DFT results

CrNbO4 [Cmmm, #65], under uniaxial strain of +2.25% in the [010] direction by MACE-MPA-0 (machine-learned potential) => strain energy per atom 5.176 meV per atom, σ_uniaxial (tensile > 0) 6.345 GPa
SiGe [P2_1/m, #11], +2% biaxial strain in (001), no Poisson relaxation by HSE06 => calculated E_g 1.03 eV; vs experimental value: Si0.5Ge0.5 (alloy, amorphous): optical gap = 1.45 eV (film, hydrogenated a-Si,Ge:H, about 50 at.% Ge, glow discharge, Tauc plot)
AlRh [C2/m] by PBEsol => calculated E_g 0.00 eV
MgO [P4_2/mnm, #136] by PBEsol => Voigt–Reuss–Hill shear modulus 36.37 GPa, VRH-averaged elastic modulus E 98.38 GPa, elastic tensor component C11 122.3 GPa, elastic tensor component C12 96.25 GPa, elastic tensor component C13 96.17 GPa; vs experimental value: MgO (Fm-3m): Young's modulus = 310 GPa (at room temperature, on a single crystal); MgO (rock salt, Fm-3m): shear modulus = 130.3 GPa (single crystal, 300 K, Brillouin light scattering with XRD)
Ge3C [C2/m], +1% biaxial strain in the (010) plane by PBE => N(E) within ~0.2 eV of E_F 0.082 states/eV per atom, strain energy per atom 2.205 meV per atom, mean in-plane normal stress in the tension-positive convention 1.948 GPa
SnPtS4 [P2/m, #10], -0.75% isotropic strain within the (001) plane by PBE+D3(BJ) => lowest Γ-point phonon frequency excluding acoustic modes (imaginary reported as negative) 101.2 cm⁻¹
AlGaO3 [R3c, #161], +3.6% biaxial strain in (0001), no Poisson relaxation by PBE0 => calculated E_g 5.91 eV; vs experimental value: AlGaO3 (alloy, R-3c): band gap = 6.45 eV (film, XPS energy-loss onset)
TiAl [P3m1, #156] by PBEsol => N(E) within ~0.2 eV of E_F 0.864 states/eV per atom
CsCl-type SiRu by PET-OMAD-S (machine-learned potential) (remark: without LO-TO splitting) => maximum zone-center phonon frequency (no LO-TO splitting) 241 cm⁻¹
WSSe, two-dimensional crystal, +1.5% in-plane biaxial strain by Stillinger-Weber (force field) (remark: without LO-TO splitting) => maximum zone-center phonon frequency (no LO-TO splitting) 483 cm⁻¹
NaLiC2 [C2/c, #15], +0.75% isotropic strain within the (001) plane by mBJ => calculated E_g 4.97 eV
GeC3O8 [C2, #5], +4.5% isotropic strain within the (001) plane by r2SCAN => atomic volume 9.4 Å3/atom
NaLaTi2O6 [Fm-3m, #225], at a pressure of 1.5 GPa by r2SCAN => atomic volume 11.5 Å3/atom
TiZr2NbSi8 [Pmm2, #25] by revTPSS => N(E) within ~0.4 eV of E_F 0.345 states/eV per atom
In8SeSTe6 [Cmm2, #35], under uniaxial strain of -1.5% in the [010] direction by PBE => lattice parameter a 7.150 angstrom, unit-cell parameter b 11.90 angstrom, c 12.15 angstrom, ρ 5.768 g/cm^3, mean nearest-neighbor separation 2.933 angstrom, minimum first-shell distance around Te 2.850 angstrom
Ga2AlSb3 [P3m1, #156] by PBE => atomic volume 30.1 Å3/atom
Ba2InSbSe5 [Cmc2_1, #36] by LDA => average electron effective mass 0.19 m_e
Al3P2As [P3m1], +1.5% uniaxial strain along [1-100], other dimensions held by GFN1-xTB (tight binding) => strain energy per atom 1.761 meV per atom, σ_uniaxial (tensile > 0) 1.729 GPa
CuPt-ordered In2PAs, -1% isotropic strain within the (0001) plane by PBEsol => strain energy per atom 2.466 meV per atom, mean in-plane normal stress in the tension-positive convention -1.314 GPa
Ba2HfReO6 [P4/mmm, #123] by SevenNet-l3i5 (machine-learned potential) (remark: without LO-TO splitting) => maximum zone-center phonon frequency (no LO-TO splitting) 582 cm⁻¹
MnCo2Ge [Fm-3m] by PET-OMat-S (machine-learned potential) => lowest Γ-point phonon frequency excluding acoustic modes (imaginary reported as negative) 213.8 cm⁻¹
MnNi2Co [P3m1, #156] by MEAM (force field) => bulk elastic modulus 182 GPa
TiSi [Cmmm, #65], +3% isotropic strain within the (010) plane by RPBE => N(E) within ~0.2 eV of E_F 0.539 states/eV per atom, mean in-plane normal stress in the tension-positive convention 3.379 GPa
Na2TaNbO6 [Fm-3m, #225], under uniaxial strain of +2% in the [110] direction, other dimensions fixed by r2SCAN (remark: doubtful) => average electron effective mass 0.43 m_e